Simulation summary

Formula & Space group & System & Theory & Remark & Result & measured \\
\hline
Cs2KRbCa4Sb4 & I4mm & - & DFT (PBEsol) & - & static k value 12.3 & - \\
ScAl4P5 & I-4 & - & DFT (r2SCAN) & - & static k value 10.3 & - \\
InPS$_{2}$Se$_{2}$ & C2, no. 5 & - & DFT-LDA & - & mean atomic volume 24.5 Å³ per atom & - \\
Cd$_{2}$Zn$_{2}$SSe$_{3}$ & R3m, no. 160 & - & DFT (PBEsol) & - & average electron effective mass 0.08 m₀ & - \\
Ti2V3CN4 & P-6m2 & - & PET-OMat-S (machine-learned potential) & - & C$_{44}$ 128.3 GPa; ν (Hill average) 0.244; longitudinal acoustic velocity (polycrystalline average) 9.819 km/s; transverse acoustic velocity v$_{T}$ in polycrystalline form 5.713 km/s; θ$_{D}$ from the mean sound velocity 900.5 K & - \\
TaRu$_{2}$ & Cmmm, no. 65 & - & HSE12 & - & θ$_{D}$ from the mean sound velocity 379.9 K & - \\
CdSe & R3m, no. 160 & - & DFT (PBEsol) & - & lowest Γ-point phonon frequency excluding acoustic modes (imaginary reported as negative) 30.99 1/cm; average lattice thermal conductivity at 300 K 7.087 W m⁻¹ K⁻¹; κ$_{L}$ (⊥ c, 300 K) 7.174 W m⁻¹ K⁻¹; lattice thermal conductivity κ$_{L}$ along c at 300 K 6.913 W m⁻¹ K⁻¹; orientation-averaged phonon thermal conductivity at 300 K for isotopically pure material 7.262 W m⁻¹ K⁻¹ & CdSe (P63mc): thermal conductivity 7.498 W/(m K) (295 K, photopyroelectric diffusivity and effusivity); CdSe (hexagonal, point group 6mm, P63mc): thermal conductivity 6.2 W/(m K) (single crystal, in the basal plane, 293 K), thermal conductivity 6.9 W/(m K) (single crystal, along c, 293 K) \\
KTlS & P3m1, no. 156 & lattice parameters set to RbTlS values & DFT (r2SCAN) & - & calculated minimum vertical band gap 1.914 eV & - \\
WSiC$_{2}$ & Pmn2$_{1}$, no. 31 & - & MACE-MPA-0 (machine-learned potential) & - & formation enthalpy 0.16 eV atom⁻¹ & - \\
BaNiSi$_{2}$ & R3m, no. 160 & - & DFT (PBEsol) & - & mean atomic volume 20.2 Å³ per atom & - \\
In$_{2}$GaN$_{3}$ & P3m1, no. 156 & - & DFT (r2SCAN) & - & mass density 6.663 g/cm³; mean NN distance 2.047 Å; unit-cell edge length a 3.415 Å; unit cell dimension c 16.84 Å; mean N-site bond distance (CN = 4) 2.098 Å & - \\
LaAlTa$_{2}$O$_{8}$ & Cmmm, no. 65 & - & MACE-MPA-0 (machine-learned potential) & - & formation enthalpy -3.11 eV atom⁻¹ & - \\
Cd$_{4}$SSe$_{2}$Te & Amm2, no. 38 & - & DFT (r2SCAN) & - & lowest Γ-point phonon frequency excluding acoustic modes (imaginary reported as negative) 28.46 1/cm; average lattice thermal conductivity at 300 K 4.451 W m⁻¹ K⁻¹; orientation-averaged phonon thermal conductivity at 300 K for isotopically pure material 4.511 W m⁻¹ K⁻¹ & - \\
Co2FeGa & P4/mmm & - & r2SCAN+SOC & - & density of states within about 0.4 eV of the Fermi energy 0.537 states/eV per atom; highest spin moment of any atom 2.950 μB; maximum absolute site-resolved orbital moment m$_{orb}$ 0.042 μB & - \\
ZrCo$_{2}$Zn & Fm$\bar{3}$m, no. 225 & - & PET-OMat-S (machine-learned potential) & - & formation enthalpy -0.28 eV atom⁻¹ & - \\
Mg$_{2}$SnO$_{4}$ & Imma, no. 74 & - & DFT (PBEsol) & - & mean atomic volume 11.5 Å³ per atom & - \\
Hf3Se3S2Te & P1 & - & rev-vdW-DF2 & doubtful: it includes the strain energy of another functional's geometry & formation enthalpy -1.38 eV atom⁻¹ & - \\
Zr$_{2}$MnFeRu$_{4}$ & I4/mmm, no. 139 & - & r2SCAN+rVV10 & - & density of states within about 0.2 eV of the Fermi energy 0.570 states/eV per atom; near-E$_{F}$ spin polarization 61.42 %; highest spin moment of any atom 3.744 μB & - \\
Na$_{2}$Ta$_{2}$SeS$_{3}$ & P3m1, no. 156 & - & DFT (PBEsol) & - & lowest Γ-point phonon frequency excluding acoustic modes (imaginary reported as negative) 39.26 1/cm; average electronic part of the relative permittivity 11.10; directionally averaged long-wavelength refractive index 3.331 & - \\
LiLa$_{2}$CuO$_{2}$S$_{2}$ & P$\bar{4}$m2, no. 115 & - & hybrid DFT (HSE06) & - & calculated bandgap 3.36 eV & - \\
La4RuIr & Cmmm & - & PET-OMat-S (machine-learned potential) & - & mean atomic volume 33.1 Å³ per atom & - \\
BaCuGe & P-6m2 & - & mBEEF & - & formation enthalpy -0.41 eV atom⁻¹ & - \\
Hg2Pd3 & C2/m & - & MACE-MPA-0 (machine-learned potential) & - & compression modulus 113 GPa & - \\
NbRh$_{3}$Cd$_{2}$ & P4/mmm, no. 123 & - & DFT (PBEsol) & without LO-TO splitting & highest-frequency Γ mode without LO–TO splitting 215 1/cm & - \\